| crystal | space group | case | functional | remark | result | measured |
|---|---|---|---|---|---|---|
| NaLiTe | Pnma | (100) surface, against: InP | r2SCAN+rVV10 | about 0.9 eV more on a face of like energy | semi-local DFT ionization potential (IP) 3.60 eV; electron affinity E_ea calculated with a semilocal XC functional 0.54 eV | - |
| B1 Fe1 Mn1(311) | Fmmm | - | r2SCAN meta-GGA | - | E_surf 2.33 J/m^2 | - |
| SrNd3Os4Si12 | Imm2 | - | r2SCAN meta-GGA | - | mean atomic volume 18.0 Å^3/atom | - |
| Cu1 Nb2 O6 | I222 | - | r2SCAN+U | - | mean atomic volume 11.9 Å^3/atom | Cu1 Nb2 O6 (Pbcn): volume = 11.26 Å³/atom (diffraction) |
| Sr4PdSe3 | Cmcm | - | r2SCAN+rVV10 | - | bulk modulus 45 GPa | - |
| MoPt3 | C2/m | - | r2SCAN meta-GGA | - | bulk modulus 287 GPa | - |
| Na3TlF6 | P21/c | - | r2SCAN+rVV10, averaged at 300 K | - | average hole effective mass 23.76 mₑ | - |
| GdCuHg7Zn7Se8S8 | Cm | (001) surface | r2SCAN+rVV10 | - | E_surf 0.47 J/m^2 | - |
| Pd3 S2 Se6 | R3̄ | - | r2SCAN meta-GGA | - | formation energy per atom -0.23 eV/atom | - |
| Pb2O3 | R-3 | - | HSE06 hybrid DFT | - | calculated minimum direct band gap 3.52 eV; calculated band gap with SOC 3.19 eV; mass density 7.80 g cm⁻³; signed distance to the hull of all other phases (positive above) 20 meV per atom | Pb2O3 (P21/c): density = 10.05 g/cm³ (298 K) |
| Ni20Sn3B6N | I4mm | no spin | r2SCAN meta-GGA | - | calculated energy gap 0.00 eV | - |
| Ag3 Cs6 Sb1 Ta2 Te12 | Fddd | - | r2SCANh | - | calculated band gap with SOC 1.03 eV; mass density 5.10 g cm⁻³; signed distance to the hull of all other phases (positive above) -1 meV per atom | - |